DFT results

O4 Si1 W1 (I41md) by RPBE -> calculated Eg (direct) 0.392 eV
NaNO2 (Imm2), (010) surface, 10.8 Å film by HSE06@PBE -> calculated Eg (direct) 3.953 eV [expt.: bulk NaNO2 (Imm2): optical gap = 3.14 eV (293.15 K, optical absorption edge)]
Se1 Te1 W1 (P63mc), two-dimensional crystal, 2-layer by HSE06@PBE -> calculated Eg (direct) 1.294 eV
HZO (HfZrO4) (Pmmn) by HSE06@PBE -> calculated Eg (direct) 6.270 eV
Si1 Sn1 (11-20) surface (P3m1), H-terminated 8.5 Å slab by HSE06@PBE -> calculated Eg (direct) 1.774 eV
HCdOCl (P63mc), (11-20) surface, 7.3 Å film by HSE06@PBE -> calculated Eg (direct) 4.609 eV
Bi2Te3 (R-3m), sheet, 1 layer by PBE+D4 -> calculated Eg (direct) 1.228 eV [expt.: bulk Bi2Te3 (R-3m): smallest direct gap = 0.18 eV]
beta-AlGaO3 by HSE06@PBE -> calculated Eg (direct) 4.843 eV [expt.: AlGaO3 (alloy, R-3c): band gap = 6.45 eV (film, XPS energy-loss onset)]